As measured, Cu3Pd (Pm-3m) has a volume of 12.56 Å³/atom (diffraction). LDA gives L12 Cu₃Pd (Pm3̄m) an atomic volume of 11.8 Å^3/atom.
Experimentally, NaBr (Fm-3m) has a formation enthalpy of -361 kJ/mol (compiled standard enthalpy). BEEF-vdW, with its ensemble's spread gives rocksalt NaBr (Fm3̄m) an E_f of -1.64 eV/atom.
In the lab, CuSbS2 (Pnma) shows a formation enthalpy of -127 kJ/mol (at 298 K, by electromotive force measurements). HSEsol predicts that chalcostibite CuSbS2 (Pnma) has an E_f of -0.34 eV/atom.
HSE06+D3 gives K2Mo2O7 (P-1) a clamped-ion dielectric permittivity ε(∞) of 3.04.
revPBE gives Tl2Hg3S4 (C2/c) (remark: it relaxed far from the starting structure) an E_f of -0.17 eV/atom.
Experimentally, AlN (P63mc) has a formation enthalpy of -318.6 kJ/mol, or -1.651 eV/atom (hexagonal). rVV10 predicts that 2H-AlN has an E_f of -1.51 eV/atom.
LDA predicts that CoGa2O4 (Imma) (remark: in its own antiferromagnetic order) has a total magnetic moment per atom of 0.00 μ_B/atom.
vdW-DF3-opt2 predicts that BiO₄I (Pca2₁) has an E_f of -0.91 eV/atom.
Measurements on Os2Sc (P63/mmc) find a = 5.188, c = 8.505 Å (MgZn2 type (C14)). r²SCAN gives C14 Os₂Sc a lattice parameter a of 5.188 Å and a lattice parameter c of 8.499 Å.
In experiments on CaZn2P2 (P-3m1), a = 4.038, c = 6.836 Å (trigonal P-3m1 Zintl phase, powder X-ray diffraction refinement). RPBE predicts that CaZn2P2 (P-3m1) has a lattice parameter a of 4.086 Å and a lattice parameter c of 6.929 Å.
In experiments on AlSmO3 (Pnma), the volume is 10.46 Å³/atom (diffraction). LDA gives orthorhombic AlSmO₃ an atomic volume of 10.1 Å^3/atom.
Measurements on GeS2 (Fdd2) find a volume of 24.82 Å³/atom (diffraction). revPBE+D3 predicts that orthorhombic GeS₂ (Fdd2) has an atomic volume of 24.5 Å^3/atom.
Measurements on Al3Y (P63/mmc) find a formation enthalpy of -185.6 kJ/mol (Calvet calorimetry). revPBE+D3 gives α-Al₃Y an E_f of -0.44 eV/atom.
Measurements on FeTmO3 (Pnma) find a volume of 11.10 Å³/atom (diffraction). B3LYP gives FeTmO₃ (Pnma) an atomic volume of 11.2 Å^3/atom.
As measured, ScCl3 (R-3) has a volume of 26.11 Å³/atom (293 K, diffraction). GGA-PBE predicts that ScCl₃ (R3̄) has an atomic volume of 31.0 Å^3/atom.
r²SCAN+rVV10 gives distorted inverse spinel VCuLiO₄ an E_f of -2.06 eV/atom.
Experimentally, Mn7SiO12 (I41/acd) has a formation enthalpy of -4261 kJ/mol (braunite, powder, 298.15 K, phase equilibrium with third-law analysis). GGA-PBEsol gives Mn₇SiO₁₂ (I4₁/acd) an E_f of -1.79 eV/atom.
When CaS (Fm-3m) is measured, a = 5.69 Å (powder, X-ray diffraction). BLYP gives rock-salt CaS (Fm-3m) a lattice parameter a of 5.784 Å.
In experiments on KTiO5As (Pna21), the optical gap is 3.22 eV (along b, polarized transmission). r²SCAN0 predicts that KTiO₅As (Pna2₁) has a calculated Eg (direct) of 6.09 eV.
Experiment gives Sb2O5 (C2/c) a = 12.65, b = 4.78, c = 5.42 Å (powder, X-ray diffraction, on the paper's own axes). PBE+D3 gives Sb₂O₅ (C2/c) a lattice parameter a of 12.788 Å, a unit cell dimension b of 4.849 Å, a lattice parameter c of 5.481 Å and an angle between the a and c axes of 103.72 °.
Experimentally, KSbSe2 (P-1) has a volume of 30.48 Å³/atom (diffraction). HSE06+D3 gives KSbSe₂ (P1̄) an atomic volume of 28.4 Å^3/atom.
revPBE predicts that xenotime TbPO₄ (remark: the highest polar mode's) has a TO phonon wavenumber at the Brillouin zone centre of 993 cm-1.
In the lab, SnHfNi2 (Fm-3m) shows a Debye temperature of 280 K (Heusler). rev-vdW-DF2 gives Heusler SnHfNi₂ a longitudinal sound velocity of 4.48 km s⁻¹, a shear wave velocity of 2.09 km s⁻¹ and a Debye characteristic temperature of 278 K.
RPBE gives CdCl2-type NiI2 (R-3m) (remark: of the electrons alone, at long wavelengths) an index of refraction (n) of 2.38 and a Δn of 1.02.